DFT results

HSEsol predicts that tetragonal SnCdTl2Te4 [I-42m, No. 121] has a calculated band gap of 0.68 eV.
r2SCAN+U+rVV10 gives monoclinic CrLiPO4 [P21/m, No. 11] a magnetic moment of 0.00 μB/atom.
r2SCAN+D4 gives (PI3)(NH3) [Cm] a formation energy of -0.20 eV/atom.
DFT (r2SCAN) predicts that triclinic V3BaS6 [P-1, No. 2] has a density of 3.46 g/cm³, an energy above competing phases of 25 meV/atom and a cohesive energy of 4.81 eV/atom.
r2SCAN+U gives monoclinic MoMnCuO5 [C2/c, No. 15] a largest atomic moment of 4.17 μB, a magnetisation of 0.00 T and a lead of parallel spins over the best other order of -17.6 meV per magnetic atom.
DFT (r2SCAN) gives orthorhombic LaKCs2P2 [Ibam, No. 72] a formation energy of -0.82 eV/atom.
DFT (r2SCAN) gives Ni4PtAu [P4/mmm] a formation energy of 0.03 eV/atom.
DFT (r2SCAN) gives orthorhombic CoO2H [Pnnm, No. 58] a volume of 6.8 Å³/atom. When CoO2H (P63/mmc) is measured, the volume is 7.77 Å³/atom (diffraction).
r2SCAN+rVV10 predicts that triclinic InLi3Cl6 [P1, No. 1] has a magnetic moment of 0.00 μB/atom.
PBEsol+DMFT at 600 K with a fixed double counting predicts that tetragonal Mn2B [I4/mcm] (double counting: fixed, kelvin: 600) has a magnetic ions' share of the states at the poorer edge of the gap by DMFT, taken as 0 if there is no gap or a wide band sets it of 0.0 %.
DFT (r2SCAN) gives orthorhombic Zn2BaSb2 [Pnma, No. 62] a density of 6.09 g/cm³, an energy above competing phases of -65 meV/atom and a cohesive energy of 2.69 eV/atom.
the RPA on formation and cohesion (on PBEsol's orbitals) predicts that cubic PtScAs [F-43m, No. 216] (remark: from grey As) has a formation energy by the RPA of -1.16 eV per atom.
DFT (r2SCAN) gives orthorhombic RuAsS [Fdd2, No. 43] a formation energy of -0.58 eV/atom.
DFT (r2SCAN) gives orthorhombic CrLi4CsTe4 [Imma, No. 74] a magnetic moment of 0.00 μB/atom.
r2SCAN+rVV10 gives triclinic V3Na5O8 [P1, No. 1] a volume of 10.5 Å³/atom.
hybrid DFT (HSE06) predicts that tetragonal TaMgLaBaO6 [I-4, No. 82] has a formation energy of -3.18 eV/atom.
DFT (r2SCAN) gives Cs2NiO2 [I4/mmm] a formation energy of -1.30 eV/atom.
r2SCAN+rVV10 predicts that monoclinic Al2CsCl7 [C2, No. 5] has a density of 2.56 g/cm³, an energy above competing phases of 27 meV/atom and a cohesive energy of 3.75 eV/atom.
r2SCAN+rVV10 gives trigonal CuLuSe2 [P3m1, No. 156] a magnetic moment of 0.00 μB/atom.
r2SCAN+rVV10 gives monoclinic CuAgK2F6 [P21/c, No. 14] a calculated least direct gap of 0.43 eV.
r2SCAN+rVV10 gives tetragonal Os2MgSi2 [I4/mmm, No. 139] a formation energy of -0.30 eV/atom.
DFT (r2SCAN) gives hexagonal In9Co2Na [P6/mmm, No. 191] a volume of 23.1 Å³/atom.
PBEsol+DMFT at 600 K with a fixed double counting, paramagnetic gives rutile VO2 [P42/mnm, No. 136] (double counting: fixed, kelvin: 600) a paramagnet's gap by DMFT of 0.0 eV, a mass enhancement by DMFT of 1.9, an electronic heat capacity coefficient γ by DMFT, per formula unit of 19.8 mJ/(mol K²), a paramagnet's largest lasting local moment along one axis by DMFT of 0.6 μB and a largest instantaneous local moment along one axis by DMFT of 1.61 μB. In experiments on VO2 (phase not stated), the band gap is 0.6 eV (approximate value).
DFT (r2SCAN) predicts that orthorhombic CuPtSc [Cmcm, No. 63] has a volume of 16.4 Å³/atom.